{"compound": "rhombohedral perovskite CsGeCl3", "method": "r2SCAN meta-GGA", "calculated least direct gap [eV]": 2.41}
{"compound": "LiSrAlF6", "space_group": "P-31c", "method": "HSE06+D3", "calculated least direct gap [eV]": 9.90, "observed": "optical gap = 10.4 eV (optical absorption edge)"}
{"compound": "rock-salt KBr", "space_group": "Fm-3m", "system": "on the r2SCAN+rVV10 structure", "method": "G0W0@r2SCAN, plus r2SCAN's shift by spin-orbit coupling", "calculated least direct gap [eV]": 7.40, "observed": "optical gap = 6.7 eV (lowest absorption peak)"}
{"compound": "forsterite (Mg2SiO4)", "method": "vdW-DF2", "calculated least direct gap [eV]": 4.61, "observed": "band gap = 8.7 eV (forsterite, 300 K, normal-incidence specular reflectance)"}
{"compound": "2H-WSe2", "method": "r2SCAN+rVV10, corrected for spin-orbit coupling", "calculated least direct gap [eV]": 1.39, "observed": "smallest direct gap = 1.78 eV (2H, single crystal, 117 K, A exciton series limit, n = 2 to 5, thickness above 200 nm, exciton absorption series)"}
{"compound": "monticellite (MgCaSiO4)", "method": "r2SCAN meta-GGA", "calculated least direct gap [eV]": 5.46}
{"compound": "foordite (Nb2SnO6)", "system": "based on the r2SCAN crystal structure", "method": "HSE06 hybrid DFT", "calculated least direct gap [eV]": 2.64}
{"compound": "alpha-AlNa3F6", "method": "optB88-vdW", "calculated least direct gap [eV]": 7.07}